DFT results

[DFT (r2SCAN)] Lu₃GaN (Pm-3m, No. 221): formation enthalpy = -1.13 eV per atom
[PET-OMat-S (machine-learned potential)] Sn₄Ge₇C (P3m1, No. 156): formation enthalpy = 0.35 eV per atom
[DFT (PBEsol)] Cs2TeICl5 (I4mm): formation enthalpy = -1.31 eV per atom
[MACE-MPA-0 (machine-learned potential)] WAl₄ (I4/m, No. 87): formation enthalpy = -0.18 eV per atom
[DFT-LDA] LaLuO₃ (P-6m2, No. 187) (remark: doubtful: it includes the strain energy of another functional's geometry): formation enthalpy = -3.57 eV per atom
[WC] Zn₄SbPN₆ (Cm, No. 8) (remark: doubtful: it includes the strain energy of another functional's geometry): formation enthalpy = -0.17 eV per atom
[DFT (r2SCAN)] La₂AuSi (Amm2, No. 38): formation enthalpy = -0.82 eV per atom
[LAK] Y₂PdAuAl₄ (Amm2, No. 38) (remark: doubtful: it includes the strain energy of another functional's geometry): formation enthalpy = -0.73 eV per atom
[MS2] TaRuVN3 (P3) (remark: doubtful: it includes the strain energy of another functional's geometry): formation enthalpy = -0.52 eV per atom
[PET-MAD-S 1.6 (machine-learned potential)] Ag2Zn3Al (R-3m): formation enthalpy = -0.02 eV per atom
[DFT-LDA] SrTe (F-43m, No. 216) (remark: doubtful: it includes the strain energy of another functional's geometry): formation enthalpy = -1.39 eV per atom
[AM05] Sc₃Au₂Sn₃ (P-62m, No. 189): formation enthalpy = -0.71 eV per atom
[SevenNet-l3i5 (machine-learned potential)] TiSiO4 (F-43m): formation enthalpy = -2.90 eV per atom
[DFT (r2SCAN)] Ca₂CN₂Cl₂ (C2/m, No. 12): formation enthalpy = -1.80 eV per atom
[hybrid DFT (HSE06)] HfTiSi (Fmmm, No. 69): formation enthalpy = -0.73 eV per atom
[optPBE-vdW] BaZn₂AlSn (I4mm, No. 107): formation enthalpy = -0.38 eV per atom
[hybrid DFT (HSE06)] LaRh₂Zn₃ (P6/mmm, No. 191): formation enthalpy = -0.64 eV per atom
[PET-OMAD-S+D3(BJ) (machine-learned potential)] Li₄SSe (R-3m, No. 166): formation enthalpy = -1.38 eV per atom
[DFT (r2SCAN)] CaWS₄ (I4₁/a, No. 88): formation enthalpy = -1.09 eV per atom
[r²SCAN+SOC] Ba₄In₃Ga₃Si₂ (Imm2, No. 44): formation enthalpy = -0.53 eV per atom
[r²SCAN+SOC] CsRbLiGaH₆ (P3m1, No. 156): formation enthalpy = -0.25 eV per atom
[hybrid DFT (HSE06)] NbRu2 (Immm) (remark: doubtful: it includes the strain energy of another functional's geometry): formation enthalpy = -0.02 eV per atom
[hybrid DFT (HSE06)] NaBGeO₄ (I-4, No. 82): formation enthalpy = -2.15 eV per atom
[SOGGA] MgGe2Zn4O7 (R3m) (remark: doubtful: it includes the strain energy of another functional's geometry): formation enthalpy = -1.33 eV per atom
[OFR2] ZrIr₂ (Cmmm, No. 65) (remark: doubtful: it includes the strain energy of another functional's geometry): formation enthalpy = -0.83 eV per atom
[hybrid DFT (HSE06)] LaY₂In (P4/mmm, No. 123) (remark: doubtful: it includes the strain energy of another functional's geometry): formation enthalpy = -0.31 eV per atom
[AM05] KVCl₆ (F-43m, No. 216): formation enthalpy = -1.21 eV per atom
[rev-vdW-DF2] Mo₄Ir₃Pt (Fmm2, No. 42) (remark: doubtful: it includes the strain energy of another functional's geometry): formation enthalpy = -0.34 eV per atom
[WC] CdZnSi2As4 (I-4) (remark: doubtful: it includes the strain energy of another functional's geometry): formation enthalpy = -0.12 eV per atom
[r²SCAN+rVV10] PtCu₃ (Pm-3m, No. 221): formation enthalpy = -0.16 eV per atom [experiment: formation enthalpy = -43.2 kJ/mol, or -0.112 eV per atom]
[MS1] YHgO₆I (P312, No. 149): formation enthalpy = -1.28 eV per atom
[DFT-LDA] NbNi2Si2 (P4/mbm) (remark: doubtful: it includes the strain energy of another functional's geometry): formation enthalpy = -0.56 eV per atom